crystal; space group; case; experiment; functional; remark; result
WMo2S3Se3; P3m1, #156; vanadium-on-Mo substitution (next to 3 S and 3 Se), substituted fraction x = 1/8; -; r2SCAN+rVV10; doubtful; computed widest DOS gap near the Fermi level E_F 0.303 eV
trilead tetraoxide (Pb3O4); P4_2/mbc, #135; Hf-on-Pb substitution (6-fold site), substituted fraction x = 1/12; undoped Pb3O4 (P42/mbc): band gap = 2.1 eV (powder, optical); DFT-PBEsol; -; "computed widest DOS gap near the Fermi level E_F 1.196 eV; computed energy gap between occupied and unoccupied states 1.196 eV"
TaNbV2O10 (tantalum niobium vanadium oxide); P1, #1; neutral vacant O site (site 1 of 10), 28 atoms per supercell; -; DD-RSH-CAM; -; "computed widest DOS gap near the Fermi level E_F 4.633 eV; computed energy gap between occupied and unoccupied states 4.633 eV; total spin moment per cell 2 μB; max. atomic spin moment m_s 0.835 μB"
rhombohedral BaBiO3; R-3; Se substituting for Bi (site 2 of 2), 1 in 6; -; DFT-HSE06; -; "computed widest DOS gap near the Fermi level E_F 1.013 eV; computed energy gap between occupied and unoccupied states 0.000 eV"
HfTi2SiO8; P2/m, #10; neutral vacant O site (next to 2 Hf and 1 Ti), 48 atoms per supercell; -; AK13; -; "computed widest DOS gap near the Fermi level E_F 0.985 eV; computed energy gap between occupied and unoccupied states 0.218 eV"
pyrite-type magnesium dioxide; -; Na-on-Mg substitution, substituted fraction x = 1/16; MgO2 (Pa-3): optical gap = 4.41 eV (nanostructure, UV-Vis absorption); WC; -; "computed widest DOS gap near the Fermi level E_F 3.638 eV; computed energy gap between occupied and unoccupied states 0.000 eV"
BaLa2S4; I-42d; -; -; DFT-HSE06; -; "computed widest DOS gap near the Fermi level E_F 3.033 eV; computed energy gap between occupied and unoccupied states 3.033 eV"
K5LiSb2 (potassium lithium antimonide); R-3m, #166; -; -; MS-PBEl; -; "computed widest DOS gap near the Fermi level E_F 1.097 eV; computed energy gap between occupied and unoccupied states 1.097 eV"
orthorhombic silicon(IV) sulfide; Ibam, #72; C-on-S substitution, substituted fraction x = 1/24; -; DD-r2SCANH; -; "computed widest DOS gap near the Fermi level E_F 3.733 eV; computed energy gap between occupied and unoccupied states 3.733 eV; total spin moment per cell 2 μB; max. atomic spin moment m_s 0.847 μB"
RbAlPH; P6_3mc, #186; Sn-on-P substitution, substituted fraction x = 1/18; -; DFT-HSE06; -; "computed widest DOS gap near the Fermi level E_F 1.186 eV; computed energy gap between occupied and unoccupied states 1.186 eV; total spin moment per cell 1 μB; max. atomic spin moment m_s 0.248 μB"
CaGa2O4; Fd-3m; neutral Ga vacancy, 28-atom cell; -; DFT-HSE06; -; "computed widest DOS gap near the Fermi level E_F 2.654 eV; computed energy gap between occupied and unoccupied states 0.595 eV; total spin moment per cell 3 μB; max. atomic spin moment m_s 0.525 μB"
Ge2Sb4SeTe7; Pm, #6; -; -; DFT-HSE06; -; "computed widest DOS gap near the Fermi level E_F 0.379 eV; computed energy gap between occupied and unoccupied states 0.379 eV"